We ran PBEsol on Na3YBr6 (sodium yttrium bromide) [Fm-3m, #225] and found that its calculated min. direct gap is 3.095 eV.
We ran PBE on Zr3Si3N8 [R3, #146] (biaxially strained by -1.5% in the (0001) plane) and found that its calculated min. direct gap is 2.565 eV.
We ran PBE on In3GaScN5 [R3m, #160] and found that its calculated min. direct gap is 0.329 eV.
We ran PBE on Rb3CsCl3I [Pm-3m, #221] (+2% strain along [110], no Poisson relaxation) and found that its calculated min. direct gap is 4.328 eV.
As measured, MgZnO2 (alloy, P63mc) has a band gap of 4.5 eV (film). We ran PBE on MgZnO2 [P4/mmm] and found that its calculated min. direct gap is 2.613 eV.
We ran PBE0 on Te2Ta2O9 [Fdd2] and found that its calculated min. direct gap is 5.061 eV.
When a nanosheet of BAs (boron monoarsenide) is calculated with r2SCAN, the calculated min. direct gap is 0.983 eV.
We ran PBEsol on In3GaN4 [P3m1, #156] (biaxially strained by +1.5% in the (0001) plane) (remark: doubtful: the gap is so narrow that the bands may be crossed or inverted) and found that its calculated min. direct gap is 0.043 eV.